{"formula": "BaTiO3", "sg": "Amm2", "xc": "HSE", "calculated smallest direct gap [eV]": 3.993, "lab value": "BaTiO3 (P4mm): smallest direct gap 3.05 eV (298 K, optical absorption)"}
{"formula": "hexagonal CaHfCu10", "sg": "P6/mmm", "xc": "PET-OMat-S (machine-learned potential)", "volume [Å³/atom]": 14}
{"formula": "trigonal ordered GaP0.5As0.5", "sg": "P3m1", "case": "-2% (10-10) biaxial strain", "xc": "GGA-PBEsol", "volume [Å³/atom]": 21}
{"formula": "orthorhombic SrCuO2", "xc": "GGA-PBE", "lattice constant a [Å]": 3.658, "lattice constant b [Å]": 16.24, "lattice constant c [Å]": 3.988, "density [g/cm³]": 5.135, "mean distance to the nearest neighbour [Å]": 2.055, "lab value": "a = 3.58, b = 16.33, c = 3.92 Å (on the paper's own axes), density 5.32 g/cm³ (single crystal, X-ray density)"}
{"formula": "rhombohedral Cs2TlGaI3F3", "sg": "R3m", "xc": "PET-MAD-S 1.6 (machine-learned potential)", "lowest optical phonon at the zone centre (negative if imaginary) [cm⁻¹]": -41.70}
{"formula": "PtS2", "sg": "P-3m1", "xc": "GFN1-xTB (tight binding)", "volume [Å³/atom]": 16, "lab value": "volume 18.26 Å³/atom (diffraction)"}
{"formula": "cubic perovskite SrNbO3", "case": "+1% (001) biaxial strain, out-of-plane dimension fixed", "xc": "PET-MAD-S 1.6 (machine-learned potential)", "energy relative to the unstrained cell [meV/atom]": 3.561, "mean in-plane stress, positive in tension [GPa]": 4.225}
{"formula": "Al3Sb2P", "sg": "Cmc21", "xc": "GGA-PBEsol", "formation energy [eV/atom]": -0.2}
{"formula": "tetragonal CoNiSi4", "sg": "P4/mmm", "case": "+1.5% (001) biaxial strain", "xc": "DFT-LDA", "volume [Å³/atom]": 13}
{"formula": "cubic nickel", "sg": "Im-3m", "xc": "GGA-PBEsol", "net magnetic moment [μB/atom]": 0.5, "lab value": "Ni (bcc, Im-3m): saturation moment per atom 0.52 μB (film, grown on GaAs(100), thickness up to 3.5 nm)"}
{"formula": "AlB2-type hafnium diboride", "case": "4 GPa", "xc": "MS2", "calculated band gap [eV]": 0.0, "lab value": "HfB2 (P6/mmm) at ambient pressure: band gap 0 eV (a metal, no gap)"}
{"formula": "Re3B", "sg": "Cmcm", "case": "-1% biaxial strain in the (001) plane", "xc": "r²SCAN", "calculated band gap [eV]": 0.0, "lab value": "unstrained Re3B (Cmcm): band gap 0 eV (a metal, no gap)"}